Relaxed structures from a DFT study of Cr on Ca's site in CaF2 (Fm-3m)

They can include metastable forms and reference structures, such as a clean host or a free molecule. Learned potentials proposed many of the starting structures, and made any amorphous part.

A periodic cell (Ca19CrF40, charge -2, net moment 4 μB), relaxed in HSE06:
60
Lattice="-2.7192 5.4383 8.1575 8.1575 5.4383 2.7192 -8.1575 5.4383 -2.7192" pbc="T T T"
F -6.722 6.826 -1.499
Ca -2.758 2.752 -0.065
Ca -2.746 8.155 -0.068
Ca -5.518 5.416 -0.003
Cr -0.008 10.874 0.87
F -1.447 9.482 1.23
F -4.088 4.077 1.313
F -1.363 4.2 1.301
F -4.074 6.791 1.319
F 4.018 6.788 1.342
F -1.372 6.863 1.324
F 1.327 4.006 1.363
F 4.004 4.094 1.363
F 1.311 6.672 1.37
F -6.719 6.872 1.399
F -4.082 9.51 1.357
F 1.691 9.165 1.553
Ca -0.029 2.644 2.732
Ca 2.664 5.422 2.717
Ca -2.703 5.451 2.66
Ca -5.397 8.181 2.712
Ca 0.006 8.217 2.734
Ca -2.632 10.902 2.744
F -1.366 4.09 4.025
F -4.069 6.798 4.029
F -1.383 6.769 4.009
F 3.954 6.762 4.048
F -9.393 9.427 3.996
F 1.348 4.084 4.081
F 1.308 6.8 4.09
F -1.421 9.438 4.141
F -6.734 9.518 4.053
F -4.059 9.526 4.071
F -4.041 12.254 4.079
F 1.41 9.474 4.219
F -1.39 12.292 4.235
F 6.444 7.149 4.278
Ca -0.031 5.435 5.44
Ca 2.755 8.134 5.441
Ca -5.395 10.884 5.418
Ca 0.005 10.876 5.359
Ca -2.725 8.101 5.475
Ca -2.712 13.661 5.488
F -1.218 6.92 6.64
F -4.21 6.898 6.708
F 4.103 9.543 6.724
F -6.698 9.559 6.728
F 1.432 6.783 6.789
F -4.03 9.541 6.772
F 1.391 9.514 6.827
F -1.335 9.563 6.802
F -6.796 12.241 6.763
F -4.066 12.205 6.787
F -1.345 12.216 6.838
F 1.39 12.224 6.771
Ca 0.007 8.169 8.092
Ca 0.033 13.566 8.097
Ca -2.708 10.877 8.152
Ca 2.738 10.88 8.171
F 3.927 9.401 9.361

A periodic cell (Ca19CrF40, charge -3, net moment 5 μB), relaxed in HSE06:
60
Lattice="-2.7192 5.4383 8.1575 8.1575 5.4383 2.7192 -8.1575 5.4383 -2.7192" pbc="T T T"
F -6.625 7.07 -1.187
Ca -2.799 2.696 -0.051
Ca -5.5 5.318 -0.078
Ca -2.762 8.184 -0.035
Cr 0.377 10.537 0.421
F -1.382 4.074 1.265
F 1.307 4.158 1.331
F -1.426 6.738 1.27
F 1.22 6.715 1.282
F -4.138 6.848 1.313
F -4.244 9.575 1.317
F 4.006 4.087 1.369
F -4.005 4.163 1.388
F -6.863 6.843 1.422
F -1.69 9.309 1.555
F 2.556 8.337 2.588
Ca -0.038 2.725 2.669
Ca -2.727 5.504 2.656
Ca 2.638 5.552 2.686
Ca -5.493 8.192 2.673
Ca 0.105 8.259 2.659
Ca -2.702 10.891 2.703
F -9.331 9.321 3.771
F -1.429 4.139 3.939
F 1.268 4.101 4.035
F -4.1 6.82 4
F -1.401 6.844 4.013
F -4.065 9.53 4.031
F -6.728 9.603 4.014
F -4.084 12.282 4.028
F 1.267 6.758 4.137
F 4.078 6.766 4.102
F 6.703 6.868 4.104
F -1.396 12.29 4.094
F -1.377 9.585 4.164
F 1.273 9.636 4.25
Ca 2.7 8.205 5.296
Ca -0.05 5.46 5.438
Ca -2.719 8.154 5.433
Ca -5.418 10.927 5.365
Ca -2.755 13.646 5.426
Ca -0.039 10.952 5.491
F -4.194 6.933 6.66
F -1.301 6.888 6.7
F -6.631 9.579 6.679
F -4.033 9.571 6.721
F 4.049 9.551 6.737
F -6.741 12.239 6.743
F -4.087 12.249 6.735
F 1.394 6.871 6.763
F -1.357 9.531 6.818
F 1.354 9.565 6.841
F -1.415 12.201 6.798
F 1.341 12.303 6.811
Ca -2.771 10.875 8.109
Ca -0.01 8.163 8.152
Ca 2.728 10.898 8.15
Ca -0.089 13.68 8.292
F 3.958 9.468 9.408
F 1.354 12.147 9.456

A periodic cell (Ca19CrF40, charge -4, net moment 4 μB), relaxed in HSE06:
60
Lattice="-2.7192 5.4383 8.1575 8.1575 5.4383 2.7192 -8.1575 5.4383 -2.7192" pbc="T T T"
F -4.091 4.095 -1.252
F -6.614 6.959 -1.071
Ca -2.6 2.569 -0.117
Ca -5.445 5.418 0.016
Ca -2.724 8.149 -0.002
Ca 0.002 5.459 0.098
F -4.089 6.745 1.338
F -1.406 6.774 1.337
F -4.096 3.988 1.382
F 4.013 4.011 1.417
F -1.351 4.1 1.381
F 1.28 6.788 1.439
F -4.129 9.428 1.402
F 1.309 4.114 1.465
F -6.782 6.721 1.517
F 3.88 6.7 1.473
F -1.438 9.402 1.457
F 1.419 9.419 1.499
Ca -2.739 5.321 2.682
Ca -2.696 10.859 2.685
Ca 0.024 2.679 2.803
Ca 2.69 5.336 2.787
Ca -0.024 8.165 2.81
Ca -5.468 8.088 2.894
F -4.052 6.628 3.933
F -1.439 6.703 3.926
F -4.018 9.527 4.02
F -1.347 4.04 4.091
F 1.391 6.697 4.056
F 4.007 6.714 4.135
F -9.465 9.355 4.058
F -6.84 9.514 4.098
F 1.405 9.517 4.123
F -1.404 9.569 4.081
F -3.993 12.174 4.112
F 1.356 4.002 4.178
F -1.282 12.182 4.248
F 6.635 6.987 4.392
Ca -0.089 5.577 5.532
Ca -2.694 8.09 5.495
Ca 2.657 8.092 5.499
Ca -5.38 10.69 5.505
Ca -0.001 10.702 5.546
Ca -2.695 13.546 5.474
F -5.244 7.942 5.627
F -0.147 7.964 5.659
F 4.126 9.405 6.768
F 1.237 12.147 6.827
F -6.715 12.169 6.808
F -4.058 12.168 6.811
F 1.562 6.655 6.91
F 1.489 9.528 6.93
F -3.951 9.583 6.909
F -1.38 12.203 6.907
F -1.385 9.614 6.983
Cr -2.732 5.71 7.522
Ca -0.061 8.025 8.066
Ca 0.017 13.6 8.233
Ca 2.77 10.997 8.274
F 4 9.323 9.432

A periodic cell (Ca19CrF40, charge +3, net moment 3 μB), relaxed in DD-RSH-CAM with forces of up to 0.12 eV/Å left:
60
Lattice="-2.7192 5.4383 8.1575 8.1575 5.4383 2.7192 -8.1575 5.4383 -2.7192" pbc="T T T"
F -4.198 4.052 -1.322
F -4.154 6.812 -1.321
F -6.585 7.079 -1.172
Ca -2.744 2.771 -0.017
Ca 0.01 5.445 0.015
Ca -2.765 8.084 0.034
Ca -5.33 5.377 0.143
F -1.186 9.603 1.034
F -0.721 1.059 1.094
F 1.092 10.191 1.12
F -6.797 6.823 1.286
F 1.383 6.964 1.347
F -1.355 3.993 1.418
F -4.032 4.06 1.421
F 1.427 4.13 1.358
F -4.063 6.77 1.425
F -4.006 9.499 1.363
F -1.36 6.791 1.457
Ca 2.804 5.461 2.712
Ca -5.432 8.16 2.717
Ca -2.719 5.435 2.814
Ca -0.009 8.082 2.798
Ca -2.79 10.845 2.767
Ca -0.044 2.878 2.871
F -1.412 12.27 3.943
F -1.398 9.506 3.972
F 1.371 9.481 3.964
F 1.404 4.111 4.095
F 1.435 6.777 4.074
F 4.264 6.797 4.065
F -6.884 9.521 4.091
F -4.134 9.527 4.098
F -4.144 12.199 4.088
F -1.347 4.106 4.233
F -4.068 6.822 4.153
F -1.32 6.827 4.294
Ca 0.002 10.886 5.34
Ca 0.087 5.446 5.441
Ca 2.753 8.145 5.428
Ca -2.77 8.227 5.408
Ca -2.762 13.512 5.407
Ca -5.515 10.884 5.459
F -1.345 9.432 6.736
F 1.397 9.579 6.692
F -1.356 12.222 6.73
F 1.357 12.242 6.738
F 1.262 6.853 6.796
F -4.12 9.477 6.811
F -4.113 12.257 6.833
F 4.083 9.491 6.873
F -3.913 6.492 6.957
F -1.675 15.013 7.012
F -1.607 6.474 7.418
Cr -2.857 16.14 8.017
Ca 0.144 8.341 8.074
Ca 2.705 10.902 8.085
Ca 0.048 13.532 8.102
F 1.476 9.522 9.478
F 1.443 12.254 9.476
F 4.217 9.661 9.642

A periodic cell (Ca19CrF40, charge +2, net moment 2 μB), relaxed in DD-RSH-CAM:
60
Lattice="-2.7192 5.4383 8.1575 8.1575 5.4383 2.7192 -8.1575 5.4383 -2.7192" pbc="T T T"
F -4.236 4.078 -1.34
F -6.446 7.204 -1.027
Ca -2.805 2.813 -0.014
Ca -5.435 5.551 0.04
Ca -2.742 8.083 0.028
F 1.07 10.122 1.047
F -1.209 9.587 1.064
F 1.406 4.324 1.335
F 1.357 7.051 1.341
F -1.356 3.963 1.382
F -4.083 4.103 1.404
F -4.063 6.798 1.413
F -4 9.505 1.37
F -6.828 6.794 1.482
F -1.364 6.775 1.451
Ca 2.8 5.472 2.724
Ca -5.437 8.143 2.732
Ca -2.775 10.838 2.748
Ca 0.109 2.78 2.757
Ca -2.721 5.401 2.782
Ca -0.026 8.097 2.795
F 7.358 6.465 3.765
F 1.346 9.503 3.944
F -1.395 12.236 3.912
F -1.409 9.491 3.995
F 1.433 4.108 4.088
F -4.072 6.793 4.142
F 1.416 6.787 4.071
F 4.248 6.816 4.079
F -6.876 9.514 4.077
F -4.119 9.512 4.097
F -4.143 12.204 4.064
F -1.313 4.074 4.157
F -9.807 9.587 4.208
F -1.336 6.806 4.275
Ca 0.071 5.413 5.414
Ca -2.779 8.19 5.425
Ca 2.709 8.173 5.432
Ca -0.002 10.848 5.396
Ca -5.495 10.885 5.43
Ca -2.707 13.51 5.355
F 1.358 9.535 6.745
F -1.336 12.221 6.722
F 1.222 6.823 6.791
F -1.383 9.397 6.767
F -4.149 9.477 6.794
F -6.675 12.216 6.803
F 1.359 12.235 6.824
F -4.031 12.283 6.809
F -3.962 6.51 6.911
F 4.081 9.483 6.875
F -1.665 6.47 7.331
Ca 2.675 10.88 8.097
Ca 0.033 13.561 8.108
Ca 0.047 8.226 8.237
Ca -2.718 10.9 8.153
F 1.469 9.521 9.518
F 1.418 12.262 9.502
F 4.227 9.662 9.653
Cr 5.296 10.717 10.722

A periodic cell (Ca19CrF40, charge +1, net moment 3 μB), relaxed in DD-RSH-CAM with forces of up to 0.14 eV/Å left:
60
Lattice="-2.7192 5.4383 8.1575 8.1575 5.4383 2.7192 -8.1575 5.4383 -2.7192" pbc="T T T"
Cr -8.148 5.446 -2.711
F -4.145 4.071 -1.354
F -6.517 7.13 -1.066
Ca -2.726 8.12 -0.051
Ca -2.739 2.749 0.021
Ca 0.006 5.446 0.007
Ca -5.405 5.538 0.038
F -1.195 9.652 0.917
F -0.903 1.232 1.215
F 1.229 10.013 1.237
F -4.069 4.09 1.332
F -1.369 4.042 1.403
F 4 4.111 1.394
F 1.337 4.272 1.371
F -4.055 6.811 1.416
F -1.333 6.848 1.422
F 1.398 6.994 1.365
F -3.979 9.517 1.389
F -6.808 6.816 1.483
Ca -2.705 5.436 2.742
Ca 2.762 5.47 2.735
Ca -5.421 8.15 2.747
Ca 0.023 8.175 2.73
Ca -2.733 10.879 2.736
Ca 0.084 2.783 2.775
F -1.383 9.502 3.958
F 1.357 9.53 4.01
F -1.383 12.24 3.99
F 1.432 4.124 4.119
F 1.39 6.818 4.067
F 4.206 6.812 4.091
F -6.91 9.519 4.081
F -4.095 9.512 4.105
F -4.135 12.206 4.053
F -1.321 4.091 4.182
F -4.061 6.8 4.163
F -1.321 6.828 4.215
Ca 0.031 5.451 5.438
Ca -2.728 8.156 5.441
Ca 2.716 8.181 5.425
Ca -5.466 10.86 5.438
Ca 0.001 10.895 5.429
Ca -2.787 13.546 5.398
F 4.105 9.514 6.689
F 1.276 6.814 6.784
F -4.101 9.336 6.808
F -1.37 9.481 6.751
F 1.351 9.521 6.757
F -4.042 12.059 6.801
F -6.704 12.22 6.778
F 1.364 12.24 6.84
F -1.335 12.286 6.771
F -3.93 6.316 6.935
F -1.802 15.095 6.958
F -1.505 6.675 7.253
Ca 2.701 10.794 8.135
Ca 0.022 8.21 8.224
Ca 0.035 13.583 8.15
F 3.812 9.2 9.238
F 1.441 12.259 9.527

A periodic cell (Ca19CrF40, net moment 4 μB), relaxed in DD-RSH-CAM:
60
Lattice="-2.7192 5.4383 8.1575 8.1575 5.4383 2.7192 -8.1575 5.4383 -2.7192" pbc="T T T"
F -6.973 6.726 -1.537
F -4.148 4.077 -1.345
F -4.149 6.801 -1.345
Cr 0.001 0.001 0.001
Ca -2.714 2.708 0.037
Ca -5.467 5.439 -0.026
Ca 0.001 5.439 0.001
Ca -2.714 8.17 0.038
F 1.185 9.589 1.183
F -1.353 4.096 1.341
F -6.789 6.799 1.292
F -1.353 6.781 1.341
F -4.081 4.084 1.381
F 1.39 4.055 1.363
F -4.081 6.795 1.38
F 1.389 6.823 1.363
F -4.122 9.519 1.354
F -1.46 9.474 1.459
Ca -0.032 2.712 2.701
Ca -2.722 5.439 2.726
Ca 2.719 5.439 2.72
Ca -5.437 8.166 2.72
Ca -0.032 8.166 2.701
Ca -2.727 10.877 2.743
F -1.375 4.078 4.031
F -1.375 6.801 4.031
F -9.414 9.474 3.981
F 1.368 9.518 4.011
F 1.345 4.072 4.072
F -4.085 6.799 4.147
F 1.346 6.806 4.072
F 4.036 6.798 4.074
F -6.752 9.519 4.086
F -4.063 9.511 4.087
F -1.342 9.516 4.129
F -4.063 12.244 4.087
F -1.343 12.239 4.128
F 6.698 6.84 4.177
Ca 0.01 5.439 5.416
Ca 2.72 8.151 5.439
Ca -5.436 10.878 5.439
Ca 0.005 10.877 5.433
Ca -2.686 8.15 5.458
Ca -2.685 13.605 5.458
F -1.259 6.841 6.701
F 1.404 6.798 6.804
F -4.107 9.495 6.796
F -1.364 9.535 6.818
F 1.364 9.522 6.778
F -1.364 12.219 6.818
F 1.364 12.233 6.778
F -4.107 12.263 6.796
F 4.072 9.518 6.868
F -3.904 6.729 6.975
Ca -0.004 8.146 8.122
Ca -0.004 13.608 8.122
Ca 2.75 10.878 8.185
F 1.432 9.515 9.503
F 1.43 12.239 9.504
F 4.257 9.591 9.697

A periodic cell (Ca19CrF40, charge -1, net moment 5 μB), relaxed in DD-RSH-CAM:
60
Lattice="-2.7192 5.4383 8.1575 8.1575 5.4383 2.7192 -8.1575 5.4383 -2.7192" pbc="T T T"
F -6.717 6.874 -1.271
Cr 0.001 0.001 0.001
Ca -2.708 2.704 -0.007
Ca -5.449 5.441 -0.012
Ca 0.001 5.439 0.001
Ca -2.706 8.175 -0.01
F -4.08 4.078 1.343
F -1.363 4.096 1.337
F -4.08 6.803 1.341
F -1.364 6.781 1.336
F 1.341 4.093 1.369
F 4.045 4.086 1.37
F -6.796 6.795 1.4
F 1.337 6.775 1.369
F 4.041 6.794 1.368
F -1.442 9.444 1.442
F 1.442 9.438 1.445
F -4.118 9.523 1.356
Ca -0.006 2.702 2.711
Ca -2.718 5.441 2.697
Ca 2.697 5.439 2.721
Ca -5.437 8.159 2.72
Ca -0.007 8.175 2.71
Ca -2.705 10.877 2.709
F -1.37 4.085 4.04
F -4.077 6.792 4.039
F -1.368 6.794 4.037
F -9.43 9.443 3.999
F 1.339 4.079 4.086
F 1.337 6.802 4.085
F 4.037 6.795 4.075
F -6.755 9.522 4.084
F -4.054 9.514 4.074
F -1.35 9.522 4.122
F 1.359 9.524 4.12
F -4.056 12.238 4.073
F -1.347 12.231 4.119
F 6.712 6.873 4.16
Ca -2.71 8.142 5.449
Ca 2.72 8.158 5.439
Ca -5.414 10.877 5.438
Ca -2.711 13.614 5.447
Ca -0.012 5.439 5.45
Ca 0.001 10.876 5.462
F -4.159 6.878 6.714
F -1.275 6.873 6.717
F 1.401 6.794 6.803
F -6.758 9.523 6.791
F -4.054 9.541 6.79
F -1.353 9.535 6.823
F 1.363 9.514 6.817
F 4.079 9.521 6.759
F -6.762 12.231 6.789
F -4.058 12.223 6.79
F -1.355 12.22 6.821
F 1.363 12.239 6.816
Ca -0.011 8.142 8.169
Ca 2.732 10.876 8.171
Ca -0.009 13.612 8.166
F 4 9.443 9.43

A periodic cell (Ca19CrF40, charge -2, net moment 4 μB), relaxed in DD-RSH-CAM:
60
Lattice="-2.7192 5.4383 8.1575 8.1575 5.4383 2.7192 -8.1575 5.4383 -2.7192" pbc="T T T"
F -6.702 6.836 -1.487
Ca -2.763 2.751 -0.058
Ca -2.744 8.156 -0.063
Ca -5.523 5.417 0.004
Cr -0.005 10.873 0.833
F -1.462 9.472 1.237
F -4.088 4.083 1.306
F -1.367 4.198 1.301
F -4.073 6.788 1.318
F 4.011 6.788 1.34
F -1.372 6.854 1.328
F 1.323 4.014 1.371
F 3.998 4.096 1.366
F 1.307 6.673 1.377
F -6.713 6.882 1.415
F -4.096 9.507 1.361
F 1.683 9.176 1.552
Ca -0.028 2.641 2.736
Ca -2.707 5.447 2.665
Ca 2.671 5.429 2.719
Ca -5.398 8.182 2.718
Ca 0.006 8.218 2.737
Ca -2.631 10.899 2.739
F -1.358 4.088 4.015
F -4.068 6.803 4.02
F -1.379 6.767 4
F -9.37 9.401 3.967
F 1.344 4.089 4.08
F 1.303 6.799 4.088
F 3.954 6.763 4.056
F -6.725 9.517 4.059
F -4.056 9.533 4.071
F -4.038 12.246 4.075
F -1.43 9.432 4.152
F 1.415 9.469 4.228
F -1.398 12.294 4.242
F 6.454 7.14 4.276
Ca -0.025 5.437 5.441
Ca 2.755 8.135 5.442
Ca -5.399 10.886 5.423
Ca 0.004 10.872 5.354
Ca -2.725 8.105 5.471
Ca -2.714 13.657 5.479
F -1.201 6.938 6.623
F -4.236 6.922 6.681
F 4.1 9.54 6.718
F -6.696 9.558 6.737
F 1.441 6.784 6.791
F -4.029 9.545 6.774
F 1.389 9.515 6.834
F -1.332 9.568 6.809
F -6.784 12.241 6.771
F -4.059 12.203 6.788
F -1.342 12.209 6.844
F 1.384 12.222 6.779
Ca 0.009 8.165 8.098
Ca 0.033 13.568 8.105
Ca -2.709 10.876 8.154
Ca 2.735 10.881 8.163
F 3.908 9.384 9.342

A periodic cell (Ca19CrF40, charge -3, net moment 5 μB), relaxed in DD-RSH-CAM:
60
Lattice="-2.7192 5.4383 8.1575 8.1575 5.4383 2.7192 -8.1575 5.4383 -2.7192" pbc="T T T"
F -6.571 7.11 -1.13
Ca -5.488 5.324 -0.065
Ca -2.812 2.701 -0.049
Ca -2.764 8.174 -0.033
Cr 0.312 10.614 0.359
F -1.387 4.071 1.258
F 1.299 4.175 1.336
F -1.433 6.719 1.258
F 1.217 6.726 1.288
F -4.145 6.843 1.31
F -4.261 9.578 1.314
F 4.001 4.087 1.369
F -4.01 4.164 1.381
F -6.866 6.843 1.445
F -1.734 9.248 1.614
F 2.555 8.347 2.586
Ca -0.037 2.732 2.679
Ca -2.729 5.501 2.653
Ca 2.635 5.552 2.683
Ca -5.492 8.197 2.672
Ca 0.1 8.246 2.673
Ca -2.708 10.889 2.706
F -9.273 9.267 3.728
F -1.433 4.14 3.925
F 1.26 4.107 4.037
F -4.101 6.819 3.998
F -1.398 6.843 4.003
F -4.056 9.53 4.031
F -6.707 9.609 4.014
F -4.076 12.278 4.025
F 1.267 6.764 4.133
F 4.064 6.767 4.1
F 6.676 6.889 4.128
F -1.397 12.286 4.102
F -1.373 9.586 4.181
F 1.277 9.634 4.252
Ca 2.7 8.206 5.289
Ca -0.035 5.456 5.436
Ca -2.716 8.161 5.43
Ca -5.413 10.925 5.367
Ca -2.75 13.636 5.423
Ca -0.038 10.95 5.493
F -4.203 6.94 6.653
F -1.275 6.906 6.676
F 4.047 9.55 6.727
F -6.631 9.575 6.679
F -4.03 9.573 6.713
F -6.721 12.237 6.739
F -4.077 12.24 6.728
F 1.409 6.875 6.76
F -1.353 9.53 6.828
F 1.353 9.569 6.844
F -1.409 12.186 6.806
F 1.344 12.305 6.825
Ca -2.77 10.874 8.111
Ca 2.723 10.898 8.148
Ca -0.003 8.167 8.157
Ca -0.08 13.663 8.289
F 3.934 9.442 9.382
F 1.347 12.149 9.459

A periodic cell (Ca19CrF40, charge -4, net moment 4 μB), relaxed in DD-RSH-CAM:
60
Lattice="-2.7192 5.4383 8.1575 8.1575 5.4383 2.7192 -8.1575 5.4383 -2.7192" pbc="T T T"
F -4.085 4.099 -1.274
F -6.558 7.024 -1.019
Ca -2.642 2.597 -0.103
Ca -5.434 5.423 0.018
Ca -2.731 8.145 -0.006
Ca -0.003 5.452 0.09
F -4.089 6.749 1.333
F -1.415 6.763 1.329
F -4.103 4 1.357
F 3.974 4.005 1.416
F -1.368 4.111 1.359
F 1.257 6.797 1.435
F -4.14 9.435 1.404
F 1.279 4.148 1.482
F -6.775 6.718 1.531
F 3.841 6.721 1.462
F -1.465 9.359 1.502
F 1.439 9.405 1.526
Ca -2.736 5.332 2.671
Ca -2.707 10.861 2.681
Ca 0.022 2.702 2.809
Ca 2.684 5.347 2.783
Ca -0.02 8.152 2.816
Ca -5.466 8.086 2.886
F -4.067 6.617 3.926
F -1.449 6.722 3.93
F -9.415 9.293 3.987
F -4.008 9.509 4.028
F -1.349 4.06 4.064
F 1.379 6.7 4.054
F 3.979 6.717 4.143
F -6.8 9.508 4.109
F 1.396 9.517 4.132
F -1.396 9.578 4.099
F -3.978 12.156 4.108
F 1.352 4.013 4.186
F -1.265 12.189 4.255
F 6.591 7.037 4.442
Ca -0.063 5.563 5.524
Ca -2.685 8.131 5.471
Ca 2.662 8.1 5.49
Ca -5.373 10.704 5.505
Ca -2.694 13.533 5.455
Ca 0.003 10.727 5.551
F -5.21 7.904 5.659
F -0.148 7.94 5.677
F 4.139 9.391 6.721
F -4.041 12.145 6.81
F -6.691 12.168 6.802
F 1.248 12.158 6.836
F 1.59 6.662 6.893
F 1.491 9.536 6.922
F -3.945 9.577 6.892
F -1.374 12.178 6.909
F -1.366 9.612 6.984
Cr -2.738 5.656 7.645
Ca -0.018 8.049 8.075
Ca 0.01 13.6 8.219
Ca 2.745 10.993 8.277
F 3.934 9.248 9.346

A periodic cell (Ca19CrF40, charge -4, net moment 6 μB), relaxed in DD-RSH-CAM with forces of up to 0.11 eV/Å left:
60
Lattice="-2.7192 5.4383 8.1575 8.1575 5.4383 2.7192 -8.1575 5.4383 -2.7192" pbc="T T T"
F -4.058 4.085 -1.295
F -6.574 7.042 -1.006
Ca -2.632 2.616 -0.094
Ca -5.447 5.415 -0.005
Ca -2.731 8.16 -0.019
Ca 0.004 5.46 0.093
F -4.113 3.998 1.31
F -1.395 4.094 1.326
F -4.094 6.758 1.294
F -1.415 6.753 1.32
F 3.919 4.009 1.42
F 1.27 6.804 1.442
F -4.154 9.445 1.399
F 1.238 4.165 1.521
F -6.777 6.713 1.541
F 3.875 6.72 1.475
F -1.478 9.328 1.53
F 1.425 9.396 1.538
Ca -2.741 5.341 2.644
Ca -2.701 10.846 2.684
Ca 0.009 2.717 2.823
Ca 2.666 5.363 2.789
Ca -0.029 8.145 2.824
Ca -5.462 8.087 2.856
F -4.109 6.589 3.876
F -1.482 6.741 3.913
F -9.329 9.236 3.897
F -1.353 4.09 4.025
F -4.004 9.483 4.028
F 1.354 6.709 4.074
F 3.987 6.723 4.148
F -6.735 9.493 4.142
F -1.378 9.597 4.131
F -3.973 12.136 4.11
F 1.341 4.017 4.211
F 1.374 9.502 4.162
F -1.266 12.214 4.257
F 6.616 7.015 4.436
Ca -2.703 13.548 5.44
Ca -0.088 5.534 5.542
Ca -2.683 8.146 5.452
Ca 2.674 8.097 5.481
Ca -5.354 10.741 5.501
Ca 0.002 10.767 5.572
F -5.065 7.787 5.777
F -0.271 7.834 5.761
F 4.161 9.366 6.652
F -6.693 12.171 6.791
F -4.026 12.159 6.819
F 1.592 6.671 6.881
F 1.485 9.524 6.909
F -3.923 9.607 6.869
F -1.37 12.179 6.916
F 1.268 12.18 6.867
F -1.337 9.62 7.018
Cr -2.709 5.861 7.745
Ca -0.004 8.054 8.088
Ca 0.005 13.608 8.221
Ca 2.769 10.966 8.261
F 3.82 9.195 9.224

A periodic cell (Ca19CrF40, charge +3, net moment 1 μB), relaxed in HSE06:
60
Lattice="-2.7192 5.4383 8.1575 8.1575 5.4383 2.7192 -8.1575 5.4383 -2.7192" pbc="T T T"
F -4.205 4.092 -1.311
F -4.137 6.818 -1.321
F -6.017 7.058 -1.139
Ca -2.774 2.781 -0.014
Ca -0.047 5.466 0.002
Ca -2.738 8.166 0.084
Ca -5.406 5.346 0.2
F -0.39 1.161 1.113
F -1.28 9.788 1.093
F 1.123 10.007 1.095
F 1.381 4.182 1.317
F -6.834 6.781 1.347
F -1.361 3.996 1.396
F -4.061 6.761 1.413
F -1.368 6.848 1.445
F 1.357 6.955 1.358
F -4.039 9.494 1.379
F -4.056 4.041 1.454
Ca 2.784 5.465 2.716
Ca -5.454 8.134 2.723
Ca 0.069 2.828 2.784
Ca -2.708 5.41 2.813
Ca -0.006 8.082 2.815
Ca -2.803 10.826 2.776
F -1.404 12.255 3.896
F -1.413 9.481 3.978
F 1.335 9.456 4.005
F 1.414 4.098 4.086
F 1.426 6.765 4.092
F 4.278 6.789 4.074
F -6.881 9.506 4.089
F -4.136 9.489 4.1
F -4.146 12.177 4.09
F -1.323 4.067 4.177
F -4.081 6.793 4.171
F -9.747 9.62 4.211
F -1.337 6.798 4.263
Ca 0.056 5.421 5.448
Ca -2.769 8.184 5.427
Ca -5.497 10.823 5.405
Ca -0.051 10.898 5.356
Ca -2.75 13.518 5.37
Ca 2.727 8.123 5.46
F -1.402 9.484 6.717
F 1.367 9.589 6.693
F -1.418 12.25 6.74
F 1.246 6.841 6.832
F -4.139 9.465 6.795
F 1.312 12.245 6.768
F -4.226 12.266 6.816
F 4.065 9.485 6.892
F -4.011 6.517 7.052
F -1.601 6.532 7.235
Ca 0.042 8.381 8.037
Ca 2.672 10.901 8.099
Ca 0 13.567 8.123
F 1.464 9.508 9.484
F 1.403 12.27 9.482
F 4.271 9.627 9.652
Cr 5.359 10.739 10.733

A periodic cell (Ca19CrF40, charge -4, net moment 6 μB), relaxed in HSE06:
60
Lattice="-2.7192 5.4383 8.1575 8.1575 5.4383 2.7192 -8.1575 5.4383 -2.7192" pbc="T T T"
F -4.067 4.078 -1.287
F -6.603 7.011 -1.039
Ca -2.607 2.58 -0.101
Ca -5.45 5.412 -0.005
Ca -2.731 8.16 -0.015
Ca 0.002 5.458 0.097
F -4.11 3.992 1.323
F -1.392 4.072 1.341
F -4.096 6.759 1.298
F -1.411 6.755 1.327
F 3.938 4.003 1.412
F 1.275 6.814 1.439
F -4.141 9.445 1.4
F 1.251 4.159 1.522
F -6.78 6.714 1.526
F 3.873 6.713 1.476
F -1.456 9.352 1.493
F 1.402 9.426 1.51
Ca -2.747 5.333 2.649
Ca -2.69 10.842 2.68
Ca 0.015 2.707 2.823
Ca 2.678 5.358 2.794
Ca -0.034 8.157 2.812
Ca -5.462 8.085 2.855
F -4.119 6.575 3.879
F -1.487 6.739 3.911
F -9.394 9.28 3.959
F -4.009 9.479 4.025
F -1.345 4.086 4.051
F 1.363 6.708 4.071
F 4.016 6.73 4.144
F -6.77 9.49 4.136
F 1.38 9.498 4.145
F -1.379 9.596 4.116
F -3.978 12.132 4.113
F 1.345 4.017 4.217
F -1.272 12.215 4.249
F 6.673 6.964 4.397
Ca -2.683 8.129 5.469
Ca 2.679 8.096 5.479
Ca -5.362 10.732 5.497
Ca -2.703 13.55 5.456
Ca -0.114 5.549 5.561
Ca 0.007 10.758 5.566
F -0.268 7.858 5.748
F -5.073 7.803 5.762
F 4.16 9.359 6.683
F -6.707 12.166 6.789
F -4.045 12.165 6.823
F 1.587 6.668 6.882
F 1.499 9.527 6.907
F -3.926 9.613 6.875
F -1.376 12.188 6.908
F 1.257 12.181 6.861
F -1.334 9.632 7.023
Cr -2.697 5.901 7.696
Ca -0.025 8.031 8.078
Ca -0.007 13.613 8.228
Ca 2.783 10.973 8.287
F 3.873 9.233 9.287
